Simulation summary

When NiCu₄ (space group I4/m, No. 87) is calculated with MS-B86bl, the cell volume per atom is 11 Å³/atom.

When W3TiCN3 (space group P4mm) is calculated with r²SCAN, the cell volume per atom is 10 Å³/atom.

When CuNbO₃ (space group C2/m, No. 12) (biaxially strained by -1.5% in the (100) plane) is calculated with GGA-PBEsol, the cell volume per atom is 13 Å³/atom. Measurements on unstrained CuNbO3 (C2/m) find a volume of 13.54 Å³/atom (diffraction).

When Mg₂ZnC₃N₆ (space group C2/m, No. 12) is calculated with GGA-PBEsol (remark: doubtful: it relaxed to a cell whose proportions differ from the given one's by over 8%), the cell volume per atom is 11 Å³/atom.

We ran optPBE-vdW on NbSn3S8 (space group P-3m1) and found that its cell volume per atom is 24 Å³/atom.

When TaNbZn (space group P4/nmm, No. 129) is calculated with PET-MAD-S 1.6 (machine-learned potential), the cell volume per atom is 17 Å³/atom.

When A15 Fe is calculated with HSE, the cell volume per atom is 13 Å³/atom. Experiment gives Fe (Im-3m) a volume of 11.78 Å³/atom (298 K, diffraction).

We ran r2SCAN+D3(BJ) on TaIrRhZn (space group Imm2, No. 44) and found that its cell volume per atom is 14 Å³/atom.

When NaN3 (space group R-3m) is calculated with PET-OMat-S (machine-learned potential), the cell volume per atom is 15 Å³/atom.

When Ti₃Mn (space group Immm, No. 71) is calculated with PET-OMAD-S (machine-learned potential), the cell volume per atom is 15 Å³/atom.

We ran HSE on GdScO₃ (space group Pnma, No. 62) (under uniaxial strain of -2% in the [001] direction) and found that its cell volume per atom is 12 Å³/atom. Measurements on unstrained GdScO3 (Pnma) find a volume of 12.47 Å³/atom (diffraction).

We ran N12-SX on Ba₂CdWO₆ (space group I4/m, No. 87) and found that its cell volume per atom is 15 Å³/atom.